Simulation summary

We ran PET-MAD-S 1.6 (machine-learned potential) on Cd3SeTe2 [I-4m2] (remark: without LO-TO splitting) and found that its highest-frequency Γ mode without LO–TO splitting is 164 cm^-1.
When K₂SnSeTe [P2₁/m] (+1.5% uniaxial strain along [010]) is calculated with r²SCAN, the elastic strain energy is 0.893 meV atom⁻¹ and the uniaxial stress (+ tensile, − compressive) is 0.496 GPa.
We ran HSE06 on intermetallic TaCo₂Ni [I4̄m2] (+1.5% shear strain between [100] and [001]) and found that its computed band-gap energy is 0.0 eV.
When the vanadium molybdenum boride VMo₃B₄ [P1̄] is calculated with r²SCAN+SOC (remark: doubtful: it includes the strain energy of another functional's geometry), the heat of formation is -0.6 eV per atom.
We ran r²SCAN+rVV10 on iron distannide [I4/mcm] (-0.8% biaxial strain in the (001) plane) and found that its net magnetic moment μ is 0.6 μ_B/atom.
When MoWN4 [P-6m2] (+1% biaxial strain in the (11-20) plane) is calculated with GGA-PBEsol, the volume per atom is 10 A^3/atom.
We ran r²SCAN on the lutetium copper silicide LuCu₂Si [Cmcm] (-1% biaxial strain in the (100) plane) and found that its longest Lu bond length in the first coordination shell is 3.099 Å and its (100) out-of-plane strain is 0.956 %.
We ran PBE0@PBE on monoclinic aluminum niobate (+0.8% uniaxial strain along [010]) and found that its computed band-gap energy is 6.3 eV.
When L10 NiFe is calculated with SCAN+rVV10, the volume per atom is 11 A^3/atom. Experimentally, it has a volume of 11.49 Å³/atom (diffraction).
When intermetallic SrPd₂GaAl [I4̄m2] is calculated with MACE-MPA-0 (machine-learned potential), the Hill-averaged shear modulus G_H is 21.29 GPa, the E_VRH is 57.50 GPa, the elastic stiffness constant C11 is 91.63 GPa, the elastic stiffness constant C12 is 38.58 GPa, the elastic stiffness constant C13 is 58.39 GPa and the elastic stiffness constant C33 is 84.53 GPa.
We ran PBEsol+D3(BJ) on calcium squarate [I4₁/amd] (+0.8% uniaxial strain along [100]) and found that its computed band-gap energy is 3.9 eV.
We ran BEEF-vdW on intermetallic Nb₅MnPt₄ [P4/mmm] (remark: doubtful) and found that its near-Fermi-level density of states (DOS, window half-width ≈ 0.2 eV) is 0.935 states/eV per atom.
When Hf2MnPt9 [P4/mmm] is calculated with BEEF-vdW, the near-Fermi-level density of states (DOS, window half-width ≈ 0.4 eV) is 0.561 states/eV per atom, the near-E_F spin polarization is 15.09 % and the maximum spin magnetic moment on a single atom is 4.021 Bohr magnetons.
When BiNi8CuSn2 [P3m1] is calculated with AM05, the near-Fermi-level density of states (DOS, window half-width ≈ 0.4 eV) is 0.778 states/eV per atom.
We ran r²SCAN on Ga3Al2AsNP3 [C2221] (+1.5% biaxial strain in the (001) plane) and found that its elastic strain energy is 4.101 meV atom⁻¹ and its mean biaxial stress (tension positive) is 2.286 GPa.
When 1T-titanium diselenide is calculated with rev-vdW-DF2, the computed band-gap energy is 0.0 eV. In experiments on it, the band gap is 0.07 eV.
When the lead tin telluride PbSnTe₂ [Pmmm] is calculated with HSE06, the energy relative to the Pmm2 ordering is 0.327 meV atom⁻¹.
We ran rVV10 on 1T-niobium diselenide [P3̄m1] and found that its computed band-gap energy is 0.0 eV. Experimentally, NbSe2 (P63/mmc) has a band gap of 0 eV (a metal, no gap).
We ran MS0 on Y₂GeC [P6₃/mmc] and found that its heat of formation is -0.5 eV per atom.
We ran WC on the indium nickel antimonide InNiSb [F4̄3m] and found that its computed band-gap energy is 0.0 eV.
We ran WC on barium digermanide [P3̄m1] and found that its heat of formation is -0.7 eV per atom.
When rutile ruthenium dioxide (-3% biaxial strain in the (001) plane, other dimensions held) is calculated with GFN1-xTB (tight binding), the elastic strain energy is 22.60 meV atom⁻¹ and the mean biaxial stress (tension positive) is -13.10 GPa.
When intermetallic Sn₂CdBi₂ [I4/mmm] is calculated with r²SCAN, the heat of formation is 0.2 eV per atom.
We ran LDA on LaSH [P6̄m2] (at 12 GPa) and found that its electron effective mass is 0.33 m_0.
When intermetallic W₅Co [Cmmm] is calculated with EAM (force field), the volume per atom is 15 A^3/atom.
We ran GGA-PBEsol on the niobium vanadium oxide NbVO₄ [Pmn2₁] and found that its heat of formation is -2.5 eV per atom.
We ran AM05 on the barium lead zirconium oxide BaPb₅ZrO₈ [Immm] and found that its computed lowest direct band-gap energy E_dir is 1.062 eV.
We ran MACE-MPA-0 (machine-learned potential) on wurtzite-derived Mg₂PN₃ (-1.2% biaxial strain in the (100) plane) and found that its volume per atom is 11 A^3/atom. When unstrained Mg2PN3 (Cmc21) is measured, the volume is 10.87 Å³/atom (diffraction).
When HAlTeO5 [C2/c] is calculated with GGA-PBEsol, the volume per atom is 12 A^3/atom.
We ran GGA-PBEsol on the barium strontium mercury antimonide BaSrHg₂Sb₂ [P3̄m1] and found that its volume per atom is 31 A^3/atom.
When intermetallic Rh₆PdCu [C2/m] (+1.5% biaxial strain in the (001) plane) is calculated with GGA-PBEsol, the near-Fermi-level density of states (DOS, window half-width ≈ 0.4 eV) is 1.382 states/eV per atom, the elastic strain energy is 8.059 meV atom⁻¹ and the mean biaxial stress (tension positive) is 6.203 GPa.
We ran MACE-MPA-0 (machine-learned potential) on intermetallic VFeCoNi [Pmmm] and found that its compression modulus is 213 GPa.